Crystal	Symmetry	Case	experimental value	Method	Remark	Result
In2GaAsSb2	P3m1	-	-	PBE0-1/3+SOC	-	calculated smallest direct gap 0.884 eV
cadmium indate	P-42m, no. 111	-	-	B3LYP	-	calculated smallest direct gap 2.353 eV
In2N5Sc3	R-3m, no. 166	-	-	r2SCAN0	-	calculated smallest direct gap 4.054 eV
H4PtSr2	I4/mmm, no. 139	-	-	N12-SX	-	calculated smallest direct gap 1.667 eV; hole mass (harmonic mean over directions) 0.434 m_e
Pb2SSe	R-3m, no. 166	-	PbS0.5Se0.5 (alloy, Fm-3m): band gap 0.33 eV (300 K)	DFT (PBEsol)	-	calculated smallest direct gap 0.183 eV
CsKO4Os	I-4, no. 82	same cell size and shape as CsRbOsO4	-	HISS+SOC	-	calculated smallest direct gap 3.313 eV
CsRbTe	F-43m, no. 216	-	-	RS-DDH	-	calculated smallest direct gap 3.739 eV
AlGaN3Sc	I4mm, no. 107	-	-	MN12-L	-	calculated smallest direct gap 1.610 eV
Ge2O6Ti	P-31m, no. 162	same cell size and shape as TiSn2O6	-	HSE06 hybrid DFT	-	calculated smallest direct gap 3.138 eV
MgO2Zn	P4/mmm, no. 123	uniaxial strain ε = +0.5% along [110]	MgO2Zn (alloy, P63mc): band gap 4.5 eV (film)	r2SCANh	-	calculated smallest direct gap 4.528 eV
GaBNAs	P-6m2	at 1.5 GPa	-	DFT-LDA	doubtful: the gap is so narrow that the bands may be crossed or inverted	calculated smallest direct gap 0.241 eV
BiAlO2S	P4mm	-	-	DFT-LDA	-	calculated smallest direct gap 3.074 eV
CdTe7Zn6	R3m, no. 160	-	-	r2SCAN+D4	-	calculated smallest direct gap 1.461 eV
C6PbSi5	Pmm2, no. 25	-	-	DFT-LDA	-	calculated smallest direct gap 0.767 eV
AuBr2K	P63/mmc, no. 194	-	-	AM05	-	calculated smallest direct gap 3.261 eV
Se3TeZn4	Cm, no. 8	-	-	EV93	-	calculated smallest direct gap 1.484 eV
BiGaGe2Te5	Cm, no. 8	same cell size and shape as Ge2BiSbTe5	-	r2SCAN meta-GGA	-	calculated smallest direct gap 0.536 eV
Sb2Se2Te	R3m, no. 160	uniaxial strain ε = +1% along [0001]	-	HSE06+D3(BJ)	-	calculated smallest direct gap 0.486 eV
B3 beryllium sulfide	-	ε_biax = +3% in the (001) plane	-	DFT (PBEsol)	-	calculated smallest direct gap 5.316 eV
Cd2HgMg2Te5	R3m, no. 160	ε_biax = -1.2% in the (0001) plane	-	HSE06 hybrid DFT	-	calculated smallest direct gap 1.327 eV; energy relative to the unstrained cell 2.284 meV/atom; mean in-plane stress, positive in tension -0.887 GPa
GeSi11	P-4m2, no. 115	-	-	HSE06 hybrid DFT	-	calculated smallest direct gap 1.250 eV
As2Be2KLi	P-3m1, no. 164	-	-	HSE06 hybrid DFT	-	calculated smallest direct gap 2.284 eV
Al2As3In3Sb2	R3m, no. 160	uniaxial strain ε = -2% along [1-100]	-	r2SCAN0+SOC	-	calculated smallest direct gap 0.843 eV; energy relative to the unstrained cell 3.228 meV/atom; uniaxial stress, positive in tension -1.810 GPa
MgZnSeS	P1	-1.2% biaxial strain in the (001) plane	-	DFT-LDA	-	calculated smallest direct gap 1.642 eV
S2SnZn	R3m, no. 160	ε_biax = -0.75% in the (0001) plane	-	DFT-LDA	-	calculated smallest direct gap 0.992 eV
Mg3O5Zn2	I4/mmm, no. 139	-	-	evGW0@r2SCAN	-	calculated smallest direct gap 5.715 eV
At3Ba4H4I	I4mm, no. 107	-	-	HSE06 hybrid DFT	-	calculated smallest direct gap 3.586 eV
MgN4Sc2Sn	I-42m, no. 121	-	-	evGW0@r2SCAN	-	calculated smallest direct gap 3.884 eV
CdHgSe4Zn2	P3m1, no. 156	[11-20]–[1-100] shear strain: +4.5%	-	DD-PBE0	-	calculated smallest direct gap 0.863 eV
Al3InS6	R3	on the lattice of Sc3InS6	-	GW (G0W0 from HSE06)	-	calculated smallest direct gap 2.304 eV
HgMgS2	P3m1, no. 156	-	-	r2SCAN meta-GGA	-	calculated smallest direct gap 0.940 eV
barium titanate	P21/m, no. 11	-	BaTiO3 (P4mm): smallest direct gap 3.05 eV (298 K, optical absorption)	LC-ωPBE	-	calculated smallest direct gap 11.24 eV